When CoSi2 (Fm-3m) is measured, the volume is 12.87 Å³/atom (diffraction). PET-OMat-S (machine-learned potential) predicts that fluorite-type CoSi₂ (space group #225) has a volume of 12.8 A^3/atom.
PBE gives In₂Al₃GaN₆ (space group #8) a volume of 12.5 A^3/atom.
PBEsol predicts that ordered ZnS₀.₈Te₀.₂ (space group #119) has a volume of 20.8 A^3/atom.
PBEsol predicts that MoAg (space group #11) has a volume of 16.0 A^3/atom.
As measured, LiGeNbO5 (Pnma) has a volume of 12.18 Å³/atom (diffraction). PBE gives LiGeNbO₅ (space group #62) a volume of 12.6 A^3/atom.
PET-OMAD-S (machine-learned potential) predicts that ordered Ge₀.₅Si₀.₅O₂ (space group #14) has a volume of 8.6 A^3/atom.
When ZnSe (F-43m) is measured, the volume is 22.55 Å³/atom (diffraction). PET-OMAD-S (machine-learned potential) predicts that zinc-blende ZnSe has a volume of 22.4 A^3/atom.
Experiment gives GaAs (F-43m) a volume of 22.59 Å³/atom (diffraction). PBEsol+D3 predicts that GaAs (space group #36) has a volume of 22.8 A^3/atom.
PBE predicts that TiNbC2 (space group R-3m) has a volume of 10.7 A^3/atom.
GFN1-xTB (tight binding) gives AgCuCl₂ (space group #156) a volume of 23.7 A^3/atom.
revPBE predicts that YZnSiN3 (space group Cc) has a volume of 12.9 A^3/atom.
PET-MAD-S 1.6+D3(BJ) (machine-learned potential) predicts that ordered AlP₀.₄As₀.₆ (space group #119) has a volume of 21.6 A^3/atom.
Experimentally, SiO2 (Cc) has a volume of 14.74 Å³/atom (diffraction). non-SCC DFTB (tight binding) predicts that SiO2 (space group Cc) has a volume of 14.3 A^3/atom.
In experiments on VF2 (P42/mnm), the volume is 12.44 Å³/atom (diffraction). PBE predicts that VF2 (space group P42/mnm) has a volume of 12.8 A^3/atom.
PBE gives ordered Cd₀.₂₅Hg₀.₇₅Te (space group #215) a volume of 37.3 A^3/atom.
PBEsol predicts that ordered AlP₀.₅As₀.₅ (space group #160) has a volume of 21.6 A^3/atom.
PBE gives ordered Al₀.₅Ga₀.₅N (space group #8) a volume of 11.2 A^3/atom.
PET-OMat-S (machine-learned potential) gives Zn₅CdS₆ (space group #157) a volume of 21.1 A^3/atom.
In the lab, LaC2 (I4/mmm) shows a volume of 16.95 Å³/atom (diffraction). r2SCAN predicts that tetragonal LaC₂ (space group #139) has a volume of 17.1 A^3/atom.
PBE gives ordered MoAs₀.₅P₀.₅ (space group #31) a volume of 15.5 A^3/atom.
Measurements on PbS (Fm-3m) find a volume of 25.98 Å³/atom (200 K, diffraction). PET-OMat-S (machine-learned potential) gives galena (PbS) a volume of 27.0 A^3/atom.
PBEsol predicts that MgHg2S3 (space group P3m1) has a volume of 24.5 A^3/atom.
r2SCAN gives ordered Ga₀.₆Al₀.₄As₀.₂Sb₀.₈ (space group #44) a volume of 27.8 A^3/atom.
PBE gives Ti₂PdNiSi₂ (space group #26) a volume of 14.1 A^3/atom.